zirconium diselenide, sheet by PBEsol → theoretical band gap 0.3 eV
Bi2Te2S, sheet, +2% biaxial strain in its plane by PBEsol → electron effective mass 0.09 electron masses
Mg3Pt3As4 (space group P-43m) by PBEsol → density 7.637 g/cm³, mean distance to the nearest neighbour 2.542 Å, lattice constant a 5.927 Å, mean distance from the Pt site to its 4 nearest neighbours 2.453 Å
In2SeS, sheet, +4% uniaxial strain in its plane, at right angles to a shortest lattice vector by r2SCAN → electron effective mass 0.21 electron masses
ilmenite-type manganese metagermanate (space group R-3, #148) by PBE → largest spin moment on one atom 4.762 μB; vs expt.: ordered moment 4.6 μB (for Mn, 4.2 K, time-of-flight neutron powder diffraction)
Ge3S2Se (space group Immm) by PBEsol → volume 20 Å³ per atom
monoclinic SrBiO3, (001) in-plane biaxial strain of +1.5% by PET-OMAD-S (machine-learned potential) → energy relative to the unstrained cell 4.770 meV/atom, mean in-plane stress, positive in tension 3.303 GPa
Mg2STe (space group P3m1, #156) by SevenNet-0 (machine-learned potential) → volume 28 Å³ per atom
ZrMoCN (space group P-3m1, #164), (0001) in-plane biaxial strain of -3% by PBEsol → volume 11 Å³ per atom
ZnCdGa4O8 (space group F-43m, #216) by PBEsol → formation energy -1.8 eV per atom
K2TaNbO6 (space group P4mm, #99), (001) in-plane biaxial strain of -0.8% by PET-MAD-S 1.6+D3(BJ) (machine-learned potential) → volume 13 Å³ per atom
BiSb3S6, sheet by GLLB-SC → theoretical smallest direct gap 1.666 eV
WMoSTe3 (space group P3m1, #156), under uniaxial strain of -2% in the [11-20] direction by HSEsol → theoretical smallest direct gap 1.313 eV
Ge8SSe3Te4 (space group Pm, #6), +2.4% [010] uniaxial strain, lateral dimensions fixed by rev-vdW-DF2 → theoretical band gap 0.5 eV
iron diselenide (space group P-3m1, #164) by revTPSS (remark: not the ground state; doubtful: it includes the strain energy of another functional's geometry) → formation energy -0.2 eV per atom; vs expt.: FeSe2 (Pnnm): formation enthalpy -0.37553 eV/atom (298 K)
CdZnS2 (space group P3m1, #156), under uniaxial strain of -2.4% in the [1-100] direction by HSE06@PBE → theoretical band gap 2.4 eV
silver (space group Im-3m, #229) by vdW-DF-cx (remark: doubtful) → density of states within about 0.2 eV of the Fermi level 0.277 states/eV per atom
tetrataenite (NiFe), +3.6% [110]/[001] shear strain by CHGNet 0.3.0 (machine-learned potential) → energy relative to the unstrained cell 2.586 meV/atom, shear stress 2.184 GPa
CSi3O8 (space group Cmmm, #65) by PBEsol → theoretical band gap 2.1 eV
ruthenium monosilicide (space group P-6m2, #187) by PBE → volume 14 Å³ per atom
TaWMo2Se8 (space group Pmm2, #25), (010) in-plane biaxial strain of -1.2% by GFN1-xTB (tight binding) → theoretical band gap 0.0 eV
FeAg (space group R-3m, #166) by PBE → density 9.009 g/cm³, mean distance to the nearest neighbour 2.745 Å, lattice constant a 2.745 Å, lattice constant c 13.87 Å, mean distance from the Fe site to its 12 nearest neighbours 2.774 Å
In3GaSbAs3 (space group R3m), -0.5% biaxial strain in the (0001) plane by PBE → strain normal to the (0001) plane 0.265 %
sinoite (disilicon dinitride oxide), (001) in-plane biaxial strain of -1.5% by PBEsol → theoretical smallest direct gap 5.160 eV
HfTi3O8 (space group C2/m, #12), under uniaxial strain of -1.5% in the [010] direction by PBEsol (remark: doubtful) → electron effective mass 0.90 electron masses
cubic strontium titanate (space group Pm-3m, #221), (001) in-plane biaxial strain of -3% by MACE-MPA-0 (machine-learned potential) → volume 12 Å³ per atom; vs expt.: unstrained SrTiO3 (Pm-3m): volume 11.85 Å³/atom (diffraction)
Cs2RbVF7 (space group P4/mbm, #127) by PBE+U → largest spin moment on one atom 0.980 μB
Sn2Si3Ge5 (space group Imm2, #44), (001) in-plane biaxial strain of -2% by PBE → theoretical band gap 0.0 eV
Ti4VCN4 (space group R3m), +1% uniaxial strain along [0001] by GFN1-xTB (tight binding) → energy relative to the unstrained cell 0.967 meV/atom, uniaxial stress, positive in tension 2.826 GPa
D022 tantalum trialuminide, under uniaxial strain of -2% in the [110] direction by LDA → theoretical band gap 0.0 eV; vs expt.: unstrained TaAl3 (I4/mmm): band gap 0 eV (metallic, no gap)
LaYTa2O8 (space group C2, #5), (001) in-plane biaxial strain of +1.5% by r2SCAN → theoretical band gap 4.7 eV
chalcopyrite copper gallium diselenide by PBEsol (remark: without LO-TO splitting) → highest zone-center phonon 249 cm⁻¹; vs expt.: highest zone-centre phonon 273 cm⁻¹ (chalcopyrite, single crystal, E mode, Raman)